At the PBEsol level, CrMnP2 (Pmn21) shows an enthalpy of formation of -0.68 eV/atom.
At the r²SCAN level, B2 PdAl (Pm-3m) shows a K<sub>0</sub> of 171 GPa.
According to PBEsol, Pd<sub>3</sub>Ni<sub>3</sub>V<sub>2</sub> (Pmmn, orthorhombic) (2 + 2 superlattice) has a calculated energy band gap of 0.00 eV.
According to PBEsol, 3R-CuCNS has a directional harmonic mean hole mass ⟨1/m<sub>h</sub>*⟩⁻¹ of 0.632 mₑ.
At the r²SCAN level, Cu3Ni3Li2 (R-3m) (1 + 1 superlattice) shows an average volume per atom of 11.0 Å³/atom.
At the HSE06 level, FrCsPtH2 (I4mm) (1 + 1 superlattice) shows an enthalpy of formation of -0.33 eV/atom.
At the HSE06 level, Ni<sub>2</sub>Cu<sub>2</sub>RhTi (Imm2, orthorhombic) (1 + 1 superlattice) shows a calculated energy band gap of 0.00 eV.
According to r²SCAN, Sr2CdSi (Amm2) has a 589 nm reflectivity of 38.01 %, an index of refraction at 589 nm of 2.357, an extinction coefficient at 589 nm of 1.985, an index of refraction at 193 nm of 0.971 and an extinction coefficient at 193 nm of 1.480.
According to PBEsol, MnP-type PtSi has an enthalpy of formation of -0.73 eV/atom. In experiments on it, the formation enthalpy is -120 kJ/mol (298.15 K).
According to mTASK, D019 Ir<sub>3</sub>W has a near-Fermi-level density of states (DOS, window half-width ≈ 0.4 eV) of 0.516 states/eV per atom.
According to HSEsol, CuCaBaLiO<sub>4</sub> (Pmmm, orthorhombic) (1 + 1 superlattice) has a calculated energy band gap of 1.80 eV.
According to MACE-MPA-0 (machine-learned potential), La<sub>4</sub>PTeSe<sub>2</sub> (P2/m, monoclinic) has a Voigt–Reuss–Hill shear modulus of 33.58 GPa, a Young's modulus (Voigt–Reuss–Hill average) of 85.46 GPa, a Voigt-Reuss-Hill Poisson ratio ν<sub>VRH</sub> of 0.273, a longitudinal wave speed c<sub>L</sub> in a polycrystal of 4.192 km s⁻¹, a S-wave velocity of the polycrystalline material of 2.344 km s⁻¹ and a Debye temperature (elastic) of 251.1 K.
At the r²SCAN level, ZrNbMo2SiGe (Pm) (1 + 1 superlattice) shows an enthalpy of formation of -0.56 eV/atom.
According to r²SCAN, Zn<sub>3</sub>CuTi<sub>2</sub> (R-3m, rhombohedral) has an average volume per atom of 14.4 Å³/atom.
At the r²SCAN level, Ni<sub>2</sub>YB<sub>2</sub>C (I4/mmm, tetragonal) shows a near-Fermi-level density of states (DOS, window half-width ≈ 0.4 eV) of 0.415 states/eV per atom.
At the PBEsol level, NiPtSi (P4/nmm) shows a 589 nm reflectivity of 51.43 %, an index of refraction at 589 nm of 3.269, an extinction coefficient at 589 nm of 2.949, an index of refraction at 193 nm of 2.015 and an extinction coefficient at 193 nm of 1.994.
According to r²SCAN, 2H-InAs has a cell length a of 4.311 angstrom, a lattice constant c of 7.084 angstrom, a ρ<sub>calc</sub> of 5.526 g/cm^3, an average nearest-neighbor distance of 2.643 angstrom and an average nearest-neighbor distance around In (CN = 4) of 2.646 angstrom. Experimentally, it has a = 4.274 Å (wurtzite). Experimentally, InAs (F-43m) has a density of 5.66 g/cm³ (300 K).
At the LAK level, hcp Pd (P63/mmc) shows a near-Fermi-level density of states (DOS, window half-width ≈ 0.4 eV) of 1.798 states/eV per atom.
At the SevenNet-l3i5 (machine-learned potential) level, FeRuAl2 (P4/mmm) shows an enthalpy of formation of -0.51 eV/atom.
At the LDA level, a 2D form of Ni<sub>3</sub>GeTe<sub>2</sub> (two layers, turned 180°, Te over Te) shows a workfunction of 4.49 eV.
According to HSE06, CuO (P4<sub>2</sub>/mmc, tetragonal) has a near-Fermi-level density of states (DOS, window half-width ≈ 0.4 eV) of 0.382 states/eV per atom.
At the r²SCAN level, CdSiN<sub>2</sub> (I-42d, tetragonal) shows a calculated energy band gap of 2.20 eV.
According to PBEsol, ordered Ba<sub>0.5</sub>Sr<sub>0.5</sub>S<sub>3</sub> (Pc, monoclinic) (2 + 2 superlattice) has a directional harmonic mean hole mass ⟨1/m<sub>h</sub>*⟩⁻¹ of 0.967 mₑ.
At the MACE-MPA-0 (machine-learned potential) level, BaAu2AlGa (Pmm2) (1 + 1 superlattice) shows an enthalpy of formation of -0.59 eV/atom.